Calculated properties

With LDA, we obtain for ordered ZnSe₀.₇₅Te₀.₂₅ (space group Pmm2) a volume of 22.0 Å³ per atom.
Calculations on h-BN (space group P63/mmc) (+2.4% uniaxial strain along [1-100]) with evGW0@r²SCAN yield a calculated E_g^dir of 6.490 eV. In experiments on BN (hexagonal (layered), P63/mmc), the smallest direct gap is 6.42 eV (film, 300 K, photocurrent excitation spectroscopy).
With HSE06, we obtain for Zn₂SrBa₂ (space group P3̄m1) a formation energy per atom of -0.07 eV/atom.
Calculations on HfV2TaC4 (space group Pmm2) with r2SCAN yield a formation energy per atom of -0.69 eV/atom.
Calculations on LiInS2 (space group I4/mcm) with PBEsol yield a formation energy per atom of -0.79 eV/atom.
Calculations on Ni₆CuNb (space group Cmmm) with SevenNet-l3i5 (machine-learned potential) yield an isotropic shear modulus μ (Hill approximation) of 63.99 GPa, an aggregate Young's modulus Y (VRH) of 173.8 GPa, a highest zone-center phonon frequency of the computed cell of 288.6 cm-1, a mixing energy relative to NbNi₃ and CuNi₃ in the I4/mmm structure of -13.29 meV/atom, a Poisson's ratio ν_H in the Hill approximation of 0.358 and a longitudinal sound velocity v_l (polycrystalline) of 5.659 km/s.
With HSE06, we obtain for CaSrLi₂Sb₂ (space group P3̄m1) a volume of 26.2 Å³ per atom.
With LDA, we obtain for Zn₃MnTe₄ (space group P4̄2m) a conduction-band effective mass of 0.20 mₑ.
With r2SCAN, we obtain for ordered Sc₀.₅Al₀.₅N (space group P3m1) (uniaxial [112̄0] strain of -1.5%) a minimum optical phonon frequency ω_min at the Γ point (imaginary modes negative) of 203.3 cm-1, a mean κ_lat (T = 300 K) of 73.53 W/(m·K), a κ_L perpendicular to c at 300 K of 81.60 W/(m·K), a c-axis lattice thermal conductivity at 300 K of 57.37 W/(m·K) and a direction-averaged lattice contribution to the thermal conductivity at 300 K with every element isotopically pure of 73.56 W/(m·K).
Calculations on AuTiZr₂ (space group P4/mmm) ((100) biaxial strain, ε = +0.8%) with optB86b-vdW (remark: doubtful) yield a mean Fermi speed of 2.653 10⁵ m/s.
Calculations on AgGa4AlS8 (space group P-42m) with r2SCAN yield a volume of 21.8 Å³ per atom.
Calculations on Bi₂Ga₂CaO₇ (space group R32) with r²SCAN+D3(BJ) yield a conduction-band effective mass of 0.91 mₑ.